When TaSbNbAsO10 (Amm2) is calculated with MACE-MPA-0 (machine-learned potential), the highest zone-centre vibration of the computed cell is 915.4 cm⁻¹.
When Cd4SO3 (Pm-3m) is calculated with DFT (LDA), the bulk modulus is 144 GPa.
When the orthorhombic Mo2C (001) surface (5.2 Å film) is calculated with PET-OMat-S (machine-learned potential), the surface energy is 2.7 J/m².
We ran revPBE on NiFe5CoMn (P4/mmm) and found that its density of states within about 0.4 eV of the Fermi level is 1.122 states/eV per atom, its spin polarisation near the Fermi level is -8.66 % and its largest spin moment on one atom is 2.626 μB.
When bulk PbS (cubic, Fm-3m) is measured, the band gap is 0.41 eV (298 K). We ran optB86b-vdW on the rocksalt PbS (110) surface (10.4 Å film) and found that its computed band gap is 0.0 eV.
When substitutional Sr on the Ca site in Pd5Ca (P6/mmm) (1 in 6) is calculated with DFT-PBEsol, the substitution energy is 0.0 eV.
When the zincblende SiGe (110) surface (5.9 Å film, hydrogen-capped) is calculated with revTPSS, the electron affinity is 3.3 eV.
When SnS2 (P-3m1) is measured, the electron affinity is 4.16 eV (single crystal, 300 K, slight surface contamination, possible band bending, XPS and IPES). We ran B3LYP on a sheet of 2H-SnS2 (P-3m1) (3 layers) and found that its electron affinity is 4.8 eV.
When a nanosheet of beta-InSe (P6_3/mmc) (3 layers) is calculated with DFT (LDA), the ionization energy is 5.7 eV.
When bulk TiO2 (anatase, I41/amd) is measured, the smallest direct gap is 3.98 eV (experiment quoted from earlier work). We ran DFT-PBE on the TiO2 (10-11) surface (P6_222) (7.8 Å film) and found that its computed smallest direct gap is 3.445 eV.
We ran DFT-PBE on a neutral Ba vacancy defect in TaLaBa2O6 (R-3) (40-atom cell) and found that its net spin moment of the cell is 2.001 μB and its largest spin moment on one atom is 0.168 μB.
When substitutional Sb on the Se site in Mo2S3Se (P3m1) (1 in 4) is calculated with PBE+D3(BJ) (remark: doubtful: the moment doesn't fit the electron count, so bands are partly filled on this k-mesh), the net spin moment of the cell is 0.573 μB and the largest spin moment on one atom is 0.069 μB.
When a nanosheet of Mo2WS6 (Cm) (2 layers) is calculated with PET-OMAD-S+D3(BJ) (machine-learned potential), the cleavage energy is 0.9 J/m².
We ran DFT-PBE on substitutional Te on the Sb site in Al4As3Sb (Pmm2) (1 in 4) and found that its substitution energy is 0.5 eV.
As measured, Al (α-Al, fcc, Fm-3m) has a work function of 4.28 eV. We ran DFT-r2SCAN on the dhcp Al (0001) surface (11.8 Å film) and found that its work function is 4.1 eV.
When substitutional P on the Se site in Mg3Li2As2Se (P4/mmm) (1 in 4) is calculated with PBE+D3(BJ), the density of states within about 0.4 eV of the Fermi level is 0.251 states/eV per atom.
We ran DFT-PBEsol on the AlCo (10-10) surface (R-3m) (3.9 Å film) and found that its work function is 4.4 eV.
We ran AM05 on K substituting for Rb in vacancy-ordered double perovskite Rb2TeBr6 (Fm-3m) (1 in 8) and found that its substitution energy is 0.2 eV.
When bulk CuCl (F-43m) is measured, the band gap is 3.3 eV (approximate). When the (110) surface of zinc-blende CuCl (F-43m) (7.5 Å film) is calculated with DFT-HSE06, the computed smallest direct gap is 3.074 eV.
When a neutral In vacancy in LiIn (Pm-3m) (32-atom cell) is calculated with DFT-r2SCAN, the density of states within about 0.4 eV of the Fermi level is 0.300 states/eV per atom.
When the (100) surface of PtNiAlAs (Pmn21) (7.4 Å film) is calculated with DFT-PBE, the computed band gap is 0.0 eV.
When NbTa2Sr3O9 (P-3m1) is calculated with MACE-MPA-0 (machine-learned potential), the volume is 13 Å³ per atom.
Measurements on SnNa4S4 (P-421c) find a = 7.837, c = 6.95 Å (tetragonal, X-ray diffraction) and a density of 2.64 g/cm³ (tetragonal, experimental density). When SnNa4S4 (P-42_1c) is calculated with DFT-PBEsol, the lattice constant a is 7.795 Å, the lattice constant c is 6.932 Å, the density is 2.672 g/cm³, the mean distance to the nearest neighbour is 2.576 Å and the shortest distance between two atoms is 2.408 Å.
When IrSe2 (C2/m) is calculated with DFT-r2SCAN, the density of states within about 0.4 eV of the Fermi level is 0.267 states/eV per atom.